Calculated properties

| Crystal | Symmetry | System | measured | Method | Remark | Result |
|---|---|---|---|---|---|---|
| RaF2 | Fm-3m | (311) surface, 9.5 Å film | - | PET-MAD-S 1.6+D3(BJ) (machine-learned potential) | - | surface energy 0.77 J/m² |
| HfSiO4 | I41/amd, tetragonal | substitutional Na on the Hf site, dopant: Na, 25% | - | r2SCAN | - | lattice constant a 6.591 Å; lattice constant c 6.115 Å; mean distance from the doped site to its 8 nearest neighbours 2.354 Å; change in volume per atom 3.602 % |
| InBiS2 | P21/m | (010) surface, 11.1 Å film | - | HSE06 | doubtful: it includes the strain energy of another functional's geometry | surface energy 0.21 J/m² |
| ordered Cd0.8Zn0.2S0.6Se0.4 | Cm, monoclinic | neutral interstitial H, pure-element reservoirs, 30-atom supercell | - | r2SCAN | - | formation energy 2.14 eV |
| NiMo2W3 | Amm2, orthorhombic | (010) face, 9.7 Å thick | - | r2SCAN | - | density of states within about 0.2 eV of the Fermi level 0.843 states/eV per atom |
| NbZr3C2N2 | P-6m2, hexagonal | - | - | PET-OMat-S (machine-learned potential) | - | lowest optical phonon at the zone centre (negative if imaginary) 112.3 cm⁻¹ |
| AgPdSr2 | Fm-3m, cubic | (110) face, 10.6 Å thick | - | rev-vdW-DF2 | - | work function 2.61 eV |
| ordered Li2S0.5Se0.5 | P4/mmm, tetragonal | (101) face, 13.4 Å thick | - | LDA | - | calculated band gap 3.08 eV |
| chalcopyrite CdGeP2 | - | substitutional Ti on the Cd site, sublattice concentration 1/8 | - | PBEsol | - | net spin moment of the cell 2 μB; largest spin moment on one atom 1.042 μB |
| CuAgTeO | P4/nmm, tetragonal | - | - | r2SCAN | - | volume 19.3 Å³ per atom |
| ordered Ni4Zn1.5Hg1.5Ge | Amm2, orthorhombic | - | - | LDA | doubtful: it includes the strain energy of another functional's geometry | formation energy -0.06 eV per atom |
| AlZn2PtY4 | R-3m, rhombohedral | (11-20) face, 12.4 Å thick | - | r2SCAN | - | mean distance to the nearest neighbour 2.959 Å; distance between the film's outermost nuclei 10.24 Å; shortest distance between two atoms 2.779 Å |
| Ga3Pt4Sr2As | C222, orthorhombic | neutral missing Ga atom (4-fold site), pure-element reservoirs, 30-atom supercell | - | PBEsol | - | formation energy 1.06 eV |
| Ga4In2PAs5 | Cm, monoclinic | - | - | vdW-DF3-opt2 | - | calculated gap between filled and empty levels 0.033 eV |
| Ga7P3As4 | R3, rhombohedral | substitutional Hg on the Ga site (site 3 of 3), sublattice concentration 1/14 | - | r2SCAN | - | lattice constant a 10.45 Å; lattice constant c 9.744 Å; mean distance from the doped site to its 4 nearest neighbours 2.581 Å; change in volume per atom 1.432 % |
| CrRu5Si4 | P4/mmm | neutral Ru vacancy (site 2 of 3), 40-atom cell, from the pure elements | - | r2SCAN+rVV10 | not the ground state; doubtful: it includes the strain energy of another functional's geometry | formation energy 2.26 eV |
| Ru2MgGe2 | I4/mmm, tetragonal | - | - | r2SCAN | - | lattice constant a 4.211 Å; lattice constant c 9.554 Å |
| Ta5ZrC6 | Cmmm, orthorhombic | (010) face, 20.1 Å thick | - | PBEsol | - | work function 3.72 eV |
| CuAuV4C2 | P-6m2, hexagonal | - | - | HISS | - | density of states within about 0.4 eV of the Fermi level 0.488 states/eV per atom |
| MnSi2 | I4/mmm, tetragonal | (001) face, 11.0 Å thick | - | HISS | doubtful | work function 4.59 eV |
| La5YAs6 | C2/m | neutral As vacancy (site 1 of 2), 36-atom cell, from the pure elements | - | PBEsol | - | formation energy 3.14 eV |
| Al3IrNbTa | P63mc, hexagonal | - | - | BEEF-vdW | - | volume 15.6 Å³ per atom |
| AgNbHf | P4/nmm, tetragonal | (001) face, 9.6 Å thick | - | HSEsol+SOC | - | density of states within about 0.2 eV of the Fermi level 1.129 states/eV per atom |
| FeIr6Ga5 | C2/m | Pd substituting for Ir (next to 1 Fe and 7 Ga), 1 in 12 | - | PBEsol+DMFT | - | largest lasting moment of a d shell in the paramagnet 2.804 μB; largest instantaneous moment of a d shell 2.959 μB |
| ordered Hf1.5Zr0.5NiGeSi | Cm, monoclinic | - | - | PBEsol | - | volume 15.7 Å³ per atom |
| MnTlCs2Cl6 | Fm-3m, cubic | neutral missing Cl atom, pure-element reservoirs, 40-atom supercell | - | SevenNet-l3i5 (machine-learned potential) | - | formation energy 0.79 eV |
| TlPdYb | P31m, trigonal | substitutional In on the Tl site, sublattice concentration 1/9 | - | r2SCAN+SOC | - | density of states within about 0.4 eV of the Fermi level 3.333 states/eV per atom |
| ordered Sr0.2Ca0.8S | C2/m, monoclinic | (100) face, 11.6 Å thick | - | r2SCAN+D3(BJ) | - | ionization potential 4.68 eV |
| ordered Hg0.75Zn0.25S | - | (010) film, thickness: approx. 8 Å, indexing: ordered cell, substitution: Se for outermost S | - | LDA | - | electron affinity 4.58 eV |
| ordered GaP0.25As0.75 | P-4m2, tetragonal | substitutional S on the P site, sublattice concentration 1/4 | GaP0.25As0.75 (alloy, F-43m): band gap = 1.72 eV (film, photoluminescence) | HSE06 | - | calculated widest gap near the Fermi level 1.349 eV; calculated gap between filled and empty levels 0.000 eV |
| ordered In0.8Al0.2As0.2Sb0.8 | I-4m2, tetragonal | - | - | MS-B86bl | - | volume 33.1 Å³ per atom |
| CaCsSbCl6 | P312, trigonal | (11-20) face, 10.5 Å thick | - | r2SCAN | - | electron affinity 3.45 eV |